First-principles data

## EuAl₄ (I4/mmm)
GGA-PBE results
lattice constant a: 4.334 Å
lattice constant c: 11.22 Å
density: 4.096 g/cm³
mean distance to the nearest neighbour: 2.743 Å
shortest distance between two atoms: 2.544 Å
experiment: a = 4.411, c = 11.204 Å (single crystal, 188 K, single-crystal X-ray diffraction), density 3.997 g/cm³ (X-ray density)

## Mn2ZrSnO6 (R3)
GGA-PBEsol results
remark: not the ground state
volume: 12 Å³ per atom

## SrHfNi2Sb2 (R3m), neutral Ni-on-Hf antisite, 24-atom cell, from the pure elements
GGA-PBE results
remark: doubtful: it includes the strain energy of another functional's geometry
defect formation energy: 2.7 eV

## MoVS₂Se₂ (P6̄m2), neutral sulfur-on-molybdenum antisite (S_Mo), 24-atom cell, from the pure elements
DFT-LDA results
remark: doubtful: it includes the strain energy of another functional's geometry
defect formation energy: 5.3 eV

## MoReSe₄ (Cm)
PBE+D3(BJ) results
energy of formation: -0.4 eV per atom

## MgZnSe2 (R3m)
SevenNet-l3i5+D3(BJ) (machine-learned potential) results
shear modulus (Hill average): 14.54 GPa
Young's modulus (Hill average): 39.99 GPa
elastic constant C11: 77.64 GPa
elastic constant C12: 42.12 GPa
elastic constant C13: 38.58 GPa
elastic constant C33: 85.79 GPa

## L12 Ni₃Fe (Pm3̄m), (111) surface plane, 10.2 Å film
revPBE results
computed band gap: 0.0 eV

## In₈Se₄TeS₃, two-dimensional crystal
GGA-PBE results
remark: doubtful: the cell and its end members may not have kept one structure
energy of mixing from In2SeS and In2SeTe as such sheets: -2.747 meV/atom